Simulation summary

Compound	Space group	Case	Method	Electron affinity [eV]	lab value
orthorhombic GeS	Pnma, No. 62	2D sheet, layer count 1	HSE06@PBE	3.02	GeS (Pnma): electron affinity 4.11 eV (photoemission ionisation energy minus band gap)
PbSe	-	thin (001)-oriented layer, roughly 9 Å in thickness, outermost Pb sites occupied by Mg	revPBE	4.57	-
ilmenite CdSnO3(0001) slab	R-3, No. 148	4.9 Å slab	LDA	4.40	-
zinc-blende GaAs(110) slab	F-43m, No. 216	4.1 Å slab	r2SCAN+D3(BJ)+SOC	3.70	electron affinity 4.07 eV (single crystal, (110) face, photoelectric threshold minus gap)
Li2NbBiO6(11-20) slab	R-3, No. 148	10.4 Å slab	PBEsol	6.20	-
HfO2	P42/nmc	(100) surface, 8.8 Å film	HSE06@PBE	1.32	HfO2 (phase not stated): electron affinity 2.5 eV
ordered Hf0.5Zr0.5O2(010) slab	Pmmn, No. 59	7.2 Å slab	PBE	2.38	-
zinc-blende InSb(110) slab	-	6.9 Å slab	PBEsol	4.50	electron affinity 4.59 eV (single crystal, (110) face, photoelectric threshold minus gap)